Zn4SSeTe2 [P3m1, #156]
functional: GGA-PBE
E_f: -0.55 eV atom⁻¹

argutite (GeO2)
functional: GGA-PBE
remark: doubtful: it includes the strain energy of another functional's geometry
E_f: -1.61 eV atom⁻¹
measured: formation enthalpy -580.1 kJ/mol (298.15 K)

2H-CaGe2
functional: LDA
remark: doubtful: it includes the strain energy of another functional's geometry
E_f: -0.55 eV atom⁻¹

FeSi [P6/mmm, #191]
functional: SevenNet-l3i5 (machine-learned potential)
E_f: -0.43 eV atom⁻¹
measured: FeSi (P213): formation enthalpy -78.5 kJ/mol (at 298 K, by metal solution calorimetry)

AuBi [P3m1]
functional: LDA
remark: doubtful: it includes the strain energy of another functional's geometry
E_f: 0.15 eV atom⁻¹

Sn2CGe [P3m1, #156]
functional: GGA-PBEsol
E_f: 0.66 eV atom⁻¹

A-type Y2O3
functional: GGA-PBEsol
E_f: -3.61 eV atom⁻¹
measured: Y2O3 (Ia-3): formation enthalpy -1907 kJ/mol (298 K)

LaScB2Te6 [R-3, #148]
functional: GGA-PBEsol
E_f: -0.33 eV atom⁻¹

In4Ga2P3As3 [Cm, #8]
functional: LDA
remark: doubtful: it includes the strain energy of another functional's geometry
E_f: -0.23 eV atom⁻¹

HfTa4NbC6 [P3m1, #156]
functional: optB88-vdW
E_f: -0.81 eV atom⁻¹

marcasite FeTe2 [Pnnm]
functional: SevenNet-0 (machine-learned potential)
E_f: -0.22 eV atom⁻¹
measured: formation enthalpy -17.3 kcal/mol (ε, 298 K)

Ni6SbSe2 [I4mm]
functional: WC
E_f: -0.10 eV atom⁻¹

SnGeSi4N8 [Pm]
functional: GGA-PBE
remark: doubtful
E_f: -0.51 eV atom⁻¹

GaP [P63/mmc]
functional: GGA-PBE
E_f: 0.01 eV atom⁻¹
measured: GaP (F-43m): formation enthalpy -103 kJ/mol (from red phosphorus, at 298 K, by solution calorimetry in liquid tin)

B12PbSi [P4/mmm]
functional: GGA-PBE
E_f: 0.29 eV atom⁻¹

sapphire (Al2O3)
functional: GGA-PBEsol
E_f: -3.10 eV atom⁻¹
measured: formation enthalpy -1675.7 kJ/mol (α)